HSE06 predicts that tetragonal MgAgCu2 [I4/mmm, tetragonal] has a volume of 15 Å³/atom.

r2SCAN+D3(BJ)-ATM predicts that monoclinic Cs2OsO2F4 [C2/m, monoclinic] has a volume of 19 Å³/atom.

r2SCAN gives monoclinic Ag2B2TeS2Se [C2, monoclinic] a volume of 19 Å³/atom.

r2SCAN-L predicts that tetragonal LaLuZrGa2 [I-4m2, tetragonal] has a volume of 25 Å³/atom.

MACE-MPA-0 (machine-learned potential) gives Sr3CaAu [Pm-3m] a volume of 47 Å³/atom.

PBEsol gives SrAlAuS3 [Cmcm] a volume of 21 Å³/atom.

SevenNet-l3i5 (machine-learned potential) gives orthorhombic Cr5Mn [Cmmm, orthorhombic] a volume of 11 Å³/atom.

Measurements on Sc3InN (Pm-3m) find a volume of 17.60 Å³/atom (diffraction). PET-OMAD-S (machine-learned potential) predicts that antiperovskite Sc3InN has a volume of 17 Å³/atom.

r2SCAN-L gives WNbC2 [Pmm2] a volume of 11 Å³/atom.

PET-OMAD-S (machine-learned potential) predicts that rhombohedral Cs3K2AgSb2 [R-3m, rhombohedral] (-3% (0001) biaxial strain) has a volume of 38 Å³/atom.

r2SCAN+D3(BJ)-ATM predicts that monoclinic Sc4SbTe4 [C2/m, monoclinic] ([001] axis strained uniaxially by -2%) has a volume of 27 Å³/atom.

MACE-MPA-0+D3(BJ) (machine-learned potential) predicts that trigonal Ga3P2As [P3m1, trigonal] (-3% (0001) biaxial strain) has a volume of 20 Å³/atom.

PET-OMat-S (machine-learned potential) gives NbV3Ni4 [I4mm] a volume of 13 Å³/atom.

In experiments on NbIr3 (Pm-3m), the volume is 14.72 Å³/atom (diffraction). rVV10 predicts that NbIr3 [Pm-3m] has a volume of 15 Å³/atom.

r2SCAN predicts that wurtzite BeS [P63mc, hexagonal] (+1% (0001) biaxial strain) has a volume of 15 Å³/atom.

GFN1-xTB (tight binding) predicts that CuAu-I GaAlAs2 has a volume of 23 Å³/atom.

r2SCAN+rVV10 predicts that orthorhombic CuZnBi [Cmcm, orthorhombic] has a volume of 20 Å³/atom.

r2SCAN gives AgCu3Al2 [Cmmm] a volume of 13 Å³/atom.

Experiment gives LaOF (R-3m) a volume of 15.96 Å³/atom (diffraction). r2SCAN gives cubic LaOF [F-43m, cubic] a volume of 16 Å³/atom.

PBEsol predicts that RbKLi2Se2 [P4mm] (-1.5% biaxial strain in the (110) plane) has a volume of 24 Å³/atom.

r2SCAN predicts that monoclinic K3Sc3Te5Se [Cm, monoclinic] has a volume of 32 Å³/atom.

PBEsol predicts that Nb2AgC [P63/mmc] has a volume of 15 Å³/atom.

vdW-DF2 gives rhombohedral MgGeN2 [R3m, rhombohedral] a volume of 13 Å³/atom.

PBEsol predicts that Ni6AlAs [P4/mmm] has a volume of 11 Å³/atom.

CHGNet 0.3.0+D3(BJ) (machine-learned potential) predicts that InAl3Se4 [P63mc] (at 3 GPa) has a volume of 23 Å³/atom.

N12 gives trigonal Ba2CaTe3 [P-3m1, trigonal] a volume of 39 Å³/atom.

HISS predicts that monoclinic Ca2Pt2Ga [C2/m, monoclinic] has a volume of 21 Å³/atom.

rVV10 gives hexagonal WNbS4 [P-6m2, hexagonal] a volume of 19 Å³/atom.

r2SCAN-L predicts that cubic TiMnCoSn [F-43m, cubic] has a volume of 14 Å³/atom.

Experimentally, SrSO4 (Pnma) has a volume of 12.83 Å³/atom (diffraction). LDA gives tetragonal SrSO4 [I41/amd, tetragonal] a volume of 13 Å³/atom.

rVV10 gives Mg2InGa [P4/mmm] a volume of 22 Å³/atom.

MACE-MPA-0 (machine-learned potential) predicts that rhombohedral Y2TeH4 [R-3m, rhombohedral] has a volume of 14 Å³/atom.